Calculated properties

[PBEsol] KBiSTe in R3m: lowest optical phonon at the zone centre (negative if imaginary) = 70.71 cm⁻¹, mean electronic relative permittivity = 9.975, mean lattice thermal conductivity at 300 K = 1.591 W/(m K), lattice thermal conductivity across the c axis at 300 K = 1.851 W/(m K), lattice thermal conductivity along the c axis at 300 K = 1.073 W/(m K), mean lattice thermal conductivity at 300 K with a single isotope of each element = 1.597 W/(m K)
[SOGGA] K3Na3Sb2AsH3 in R3: electron effective mass = 0.20 m_e
[evGW0@r²SCAN] BaBiO2Cl in I4mm: theoretical smallest direct gap = 3.546 eV [experimental value: BaBiO2Cl (Cmcm): band gap 3.71 eV (powder, UV-vis diffuse reflectance)]
[PBEsol] WGe2 (tungsten germanide) in I4/mmm, -1% [110] uniaxial strain: volume = 14.8 Å³/atom
[PBEsol] CaRh2Ge2 (calcium rhodium germanide) in I4/mmm: resistivity at 300 K = 13.2 μΩ cm
[r2SCAN] SiO2 in Ibam: lattice constant a = 4.849 Å, lattice constant b = 10.77 Å, lattice constant c = 8.929 Å, density = 2.568 g/cm³, mean distance to the nearest neighbour = 1.609 Å, shortest distance from Si to its first shell of neighbours = 1.607 Å [experimental value: SiO2 (hexagonal): density 2650 kg/m³ (298 K)]
[r²SCAN+SOC] intermetallic WTi4 in C2/m, fixed WMo4 cell: density of states within about 0.2 eV of the Fermi level = 1.241 states/eV per atom
[r2SCAN] Mn2AlB2 MAB phase in Cmmm, +1% biaxial strain in the (001) plane (remark: without LO-TO splitting): highest zone-center phonon = 894 cm-1
[PBEsol] KLi4CuO2Se in P4/mmm: hole mass (harmonic mean over directions) = 0.595 m_e, shear modulus (Hill average) = 19.87 GPa, Young's modulus (Hill average) = 52.01 GPa, elastic constant C11 = 61.18 GPa, elastic constant C12 = 47.71 GPa
[HSE06] Ga2SiS in I-42d: volume = 21.7 Å³/atom
[LDA] Ba3HfZrTiO9 in P3m1: volume = 13.5 Å³/atom
[PBEsol] SrHfCuAs2 (strontium hafnium copper arsenide) in I-4m2: density of states within about 0.2 eV of the Fermi level = 0.731 states/eV per atom, shear modulus (Hill average) = 26.61 GPa, Young's modulus (Hill average) = 70.24 GPa, elastic constant C11 = 121.4 GPa, elastic constant C12 = 54.98 GPa, elastic constant C13 = 39.03 GPa
[PBEsol] SbAsO4 in I41md, fixed RuAsO4 cell: mean distance to the nearest neighbour = 1.909 Å, mean distance from the Sb site to its 6 nearest neighbours = 1.909 Å
[HSE06+BSE] YVO4 (yttrium vanadium oxide) in Cmcm: binding energy of the lowest direct exciton = 1.729 eV, energy of the lowest bright exciton = 3.308 eV, refractive index at 589 nm with excitons = 1.985 [experimental value: YVO4 (tetragonal, I41/amd): refractive index 2.1 (single crystal, average index)]
[PBEsol] 2H-SiC in P63mc, +4.5% shear strain between [1-100] and [11-20] (remark: without LO-TO splitting): highest zone-center phonon = 827 cm-1 [experimental value: unstrained SiC (3C (zinc blende), F-43m): highest zone-centre phonon 797.5 cm⁻¹ (292 K, FTIR reflectance)]
[HSE06] Au2CdZn3AlGaS8 in P1: theoretical band gap = 2.38 eV
[PBEsol] intermetallic MnRh2Al3 in P4/mmm, under biaxial strain of +0.75% in the (001) plane: volume = 13.0 Å³/atom
[PET-OMat-S (machine-learned potential)] intermetallic NiAl7 in C2/m: bulk modulus = 94 GPa
[r2SCAN] Cu2In2SeSTe2 in C2: volume = 26.4 Å³/atom
[r²SCAN+rVV10] TlInSeCl6 in I-4, -1.6% [001] uniaxial strain: theoretical band gap = 2.25 eV
[PET-OMAD-S (machine-learned potential)] intermetallic ScZrW4 in F-43m, under biaxial strain of -1.5% in the (111) plane: volume = 17.8 Å³/atom
[PET-OMAD-S (machine-learned potential)] Ag2ZnGeS2Te2 in Fmm2: lowest optical phonon at the zone centre (negative if imaginary) = 37.01 cm⁻¹
[r²SCAN+D3(BJ)-ATM] Na2ThBr3Cl3 in P31m: formation energy = -2.22 eV/atom
[PBEsol] CaAuO2 (calcium gold oxide) in C2/m: transverse speed of sound in a polycrystal = 2.212 km/s, elastic Debye temperature = 308.1 K
[PBEsol] BC8 Si, under biaxial strain of +1.5% in the (110) plane, other dimensions fixed: lowest optical phonon at the zone centre (negative if imaginary) = 152.2 cm⁻¹
[rMS-RPBEl] CaSb2SnO6 in R3, +2.25% shear strain between [1-100] and [0001] (remark: doubtful): energy relative to the unstrained cell = 0.119 meV/atom, shear stress = 0.313 GPa
[optB88-vdW] AgScZr2 in Pmm2, on the lattice of MgScZr2: theoretical band gap = 0.00 eV
[HSE06] KRhSe2 (potassium rhodium selenide) in R3m, under biaxial strain of +3% in the (0001) plane: strain normal to the (0001) plane = -2.249 %
[MACE-MPA-0 (machine-learned potential)] Mn3W3Si2 (manganese tungsten silicide) in R32: bulk modulus = 209 GPa
[r2SCAN] SrO4 (strontium oxide) in P2/m (remark: doubtful): lattice constant c = 6.227 Å, mean distance to the nearest neighbour = 1.593 Å
[PBEsol] MgY2SiO6 in R-3: lowest optical phonon at the zone centre (negative if imaginary) = 86.47 cm⁻¹, mean electronic relative permittivity = 4.245, long-wavelength refractive index (mean over directions) = 2.060, birefringence (extraordinary less ordinary index) = -0.044
[PBEsol] intermetallic Eu2AgMg in Amm2: density = 6.292 g/cm³, mean distance to the nearest neighbour = 3.088 Å, lattice constant a = 4.848 Å, lattice constant c = 12.12 Å, mean distance from the Eu site to its 7 nearest neighbours = 3.321 Å